[r2SCAN+rVV10] PdCr2Te4 in Fd-3m (remark: metallic, and in good metals electrons carry most of the heat): bulk-to-shear modulus ratio = 5.25, longitudinal acoustic velocity = 3.56 km s⁻¹, S-wave velocity VS = 1.39 km s⁻¹, average elastic wave velocity vm = 1.57 km s⁻¹, θD = 159 K, minimum lattice thermal conductivity = 0.41 W/(m K)
[r²SCAN] Zr4InAlN2 in P-6m2 (remark: metallic, and in good metals electrons carry most of the heat): bulk-to-shear modulus ratio = 1.55, longitudinal acoustic velocity = 6.46 km s⁻¹, S-wave velocity VS = 3.80 km s⁻¹, average elastic wave velocity vm = 4.21 km s⁻¹, θD = 488 K, minimum lattice thermal conductivity = 1.2 W/(m K)
[r²SCAN] Ti8CoPd3 in P4/mmm (remark: metallic, and in good metals electrons carry most of the heat): bulk-to-shear modulus ratio = 2.28, longitudinal acoustic velocity = 5.91 km s⁻¹, S-wave velocity VS = 3.11 km s⁻¹, average elastic wave velocity vm = 3.48 km s⁻¹, θD = 414 K, minimum lattice thermal conductivity = 1.1 W/(m K)
[r²SCAN] ScZnSi in Pnma (remark: metallic, and in good metals electrons carry most of the heat): bulk-to-shear modulus ratio = 1.57, longitudinal acoustic velocity = 6.38 km s⁻¹, S-wave velocity VS = 3.74 km s⁻¹, average elastic wave velocity vm = 4.15 km s⁻¹, θD = 485 K, minimum lattice thermal conductivity = 1.2 W/(m K)
[r²SCAN] Sc2Ti2BiSb in I4mm (remark: metallic, and in good metals electrons carry most of the heat): bulk-to-shear modulus ratio = 1.78, longitudinal acoustic velocity = 4.60 km s⁻¹, S-wave velocity VS = 2.61 km s⁻¹, average elastic wave velocity vm = 2.90 km s⁻¹, θD = 308 K, minimum lattice thermal conductivity = 0.70 W/(m K)
[r²SCAN] Y6As3P2Te in C2/m (remark: metallic, and in good metals electrons carry most of the heat): bulk-to-shear modulus ratio = 1.44, longitudinal acoustic velocity = 5.47 km s⁻¹, S-wave velocity VS = 3.28 km s⁻¹, average elastic wave velocity vm = 3.63 km s⁻¹, θD = 371 K, minimum lattice thermal conductivity = 0.79 W/(m K)
[r²SCAN] Ti3Pt4Sb4 in I-42m: bulk-to-shear modulus ratio = 2.65, longitudinal acoustic velocity = 4.48 km s⁻¹, S-wave velocity VS = 2.24 km s⁻¹, average elastic wave velocity vm = 2.52 km s⁻¹, θD = 270 K, minimum lattice thermal conductivity = 0.65 W/(m K)
[r²SCAN] LaNi2P2 in P4/nmm (remark: metallic, and in good metals electrons carry most of the heat): bulk-to-shear modulus ratio = 1.79, longitudinal acoustic velocity = 5.91 km s⁻¹, S-wave velocity VS = 3.34 km s⁻¹, average elastic wave velocity vm = 3.72 km s⁻¹, θD = 445 K, minimum lattice thermal conductivity = 1.1 W/(m K); vs lab value: LaNi2P2 (ThCr2Si2-type body-centred tetragonal, I4/mmm): Debye temperature = 426 K (ceramic, calorimetric, low-temperature heat capacity)
[r²SCAN] CuInZrTe2S in Cmcm: bulk-to-shear modulus ratio = 1.53, longitudinal acoustic velocity = 3.35 km s⁻¹, S-wave velocity VS = 1.98 km s⁻¹, average elastic wave velocity vm = 2.19 km s⁻¹, θD = 223 K, minimum lattice thermal conductivity = 0.48 W/(m K)
[r²SCAN] La3Mg in P4/mmm (remark: metallic, and in good metals electrons carry most of the heat): bulk-to-shear modulus ratio = 1.67, longitudinal acoustic velocity = 3.00 km s⁻¹, S-wave velocity VS = 1.73 km s⁻¹, average elastic wave velocity vm = 1.92 km s⁻¹, θD = 176 K, minimum lattice thermal conductivity = 0.34 W/(m K)
[r²SCAN] Zr2RhAu3 in P4mm (remark: metallic, and in good metals electrons carry most of the heat): bulk-to-shear modulus ratio = 4.75, longitudinal acoustic velocity = 4.02 km s⁻¹, S-wave velocity VS = 1.63 km s⁻¹, average elastic wave velocity vm = 1.85 km s⁻¹, θD = 209 K, minimum lattice thermal conductivity = 0.59 W/(m K)
[r²SCAN] CaP in P-6m2: bulk-to-shear modulus ratio = 1.55, longitudinal acoustic velocity = 6.39 km s⁻¹, S-wave velocity VS = 3.76 km s⁻¹, average elastic wave velocity vm = 4.17 km s⁻¹, θD = 429 K, minimum lattice thermal conductivity = 0.92 W/(m K)